Simulation summary

With r²SCAN, we obtain for ZrZnAl (Imma, orthorhombic) (remark: the magnetic order is undecided) a max. atomic moment of 0.37 Bohr magnetons, a volume magnetization μ0M of 0.00 T, an unsigned degree of spin polarisation at EF of 0.0 % and a FM stabilisation energy against the most favourable competing order of -4 meV per magnetic atom.
Calculations on BaMn2Bi2 (I4/mmm, tetragonal) with r²SCAN yield a max. atomic moment of 4.28 Bohr magnetons, a volume magnetization μ0M of 0.00 T and a FM stabilisation energy against the most favourable competing order of -256 meV per magnetic atom. Experiment gives it an ordered moment of 3.83 μB (ThCr2Si2-type, single crystal, for Mn, 4 K, single-crystal neutron diffraction).
With r²SCAN, we obtain for PaTc2Si2 (I4/mmm, tetragonal) (remark: the magnetic order is undecided) a max. atomic moment of 0.25 Bohr magnetons, a volume magnetization μ0M of 0.06 T, an unsigned degree of spin polarisation at EF of 12 % and a FM stabilisation energy against the most favourable competing order of 1.2 meV per magnetic atom.
Calculations on CaCrF6 (R-3, rhombohedral) with r2SCAN+U (remark: the magnetic order is undecided) yield a max. atomic moment of 1.64 Bohr magnetons, a volume magnetization μ0M of 0.20 T and a FM stabilisation energy against the most favourable competing order of 0.0 meV per magnetic atom.
Calculations on FeTiO3 (Cc) with r2SCAN+U yield a max. atomic moment of 3.40 Bohr magnetons, a volume magnetization μ0M of 0.00 T and a FM stabilisation energy against the most favourable competing order of -23 meV per magnetic atom. As measured, FeTiO3 (ilmenite, R-3) has an ordered moment of 4 μB (for Fe).
Calculations on Li3CoN2 (Immm, orthorhombic) with r²SCAN yield a max. atomic moment of 1.47 Bohr magnetons, a volume magnetization μ0M of 0.00 T and a FM stabilisation energy against the most favourable competing order of -51.8 meV per magnetic atom.
With r²SCAN, we obtain for Ca2La3Ge3 (P63/mcm, hexagonal) a max. atomic moment of 0.08 Bohr magnetons and an unsigned degree of spin polarisation at EF of 49 %.
Calculations on La2Mg (I4/mmm, tetragonal) with r²SCAN yield a max. atomic moment of 0.21 Bohr magnetons, a volume magnetization μ0M of 0.09 T, an unsigned degree of spin polarisation at EF of 16 % and a FM stabilisation energy against the most favourable competing order of 20 meV per magnetic atom.
With r²SCAN, we obtain for Ti6OsSb (Pm-3) (remark: the magnetic order is undecided) a max. atomic moment of 0.06 Bohr magnetons, a volume magnetization μ0M of 0.04 T, an unsigned degree of spin polarisation at EF of 2 % and a FM stabilisation energy against the most favourable competing order of 0.0 meV per magnetic atom.
With r²SCAN, we obtain for NaMnSb (P4/nmm, tetragonal) a max. atomic moment of 4.16 Bohr magnetons, a volume magnetization μ0M of 0.00 T and a FM stabilisation energy against the most favourable competing order of -330 meV per magnetic atom. Experiment gives NaMnSb (P4/nmm) an ordered moment of 4.08 μB (PbFCl type, for Mn, extrapolated to 0 K).
Calculations on C15 LuFe2 (Fd-3m) with r²SCAN yield a max. atomic moment of 2.51 Bohr magnetons, a volume magnetization μ0M of 0.92 T, an unsigned degree of spin polarisation at EF of 74 % and a FM stabilisation energy against the most favourable competing order of 82 meV per magnetic atom. As measured, it has an ordered moment of 1.7 μB (C15 cubic Laves, for Fe, neutron diffraction) and a net moment of 0.967 μB/atom.
Calculations on CuTiTe2 (P3m1, trigonal) with r²SCAN yield a max. atomic moment of 0.96 Bohr magnetons, a volume magnetization μ0M of 0.12 T, an unsigned degree of spin polarisation at EF of 96 % and a FM stabilisation energy against the most favourable competing order of 6 meV per magnetic atom.
Calculations on CaMoO3 (Imma, orthorhombic) with r²SCAN yield a max. atomic moment of 0.86 Bohr magnetons, a volume magnetization μ0M of 0.00 T, an unsigned degree of spin polarisation at EF of 0.0 % and a FM stabilisation energy against the most favourable competing order of -101 meV per magnetic atom.
Calculations on Li2NiFeO4 (P2/m, monoclinic) with r2SCAN+U (remark: the magnetic order is undecided) yield a max. atomic moment of 3.94 Bohr magnetons, a volume magnetization μ0M of 0.99 T, an unsigned degree of spin polarisation at EF of 100 % and a FM stabilisation energy against the most favourable competing order of 3 meV per magnetic atom.
With r²SCAN, we obtain for La2CI (R-3m, rhombohedral) a max. atomic moment of 0.02 Bohr magnetons, a volume magnetization μ0M of 0.02 T and an unsigned degree of spin polarisation at EF of 8 %.
With r²SCAN, we obtain for Th2SnTe (Fm-3m, cubic) a max. atomic moment of 0.36 Bohr magnetons, a volume magnetization μ0M of 0.14 T, an unsigned degree of spin polarisation at EF of 4 % and a FM stabilisation energy against the most favourable competing order of 14 meV per magnetic atom.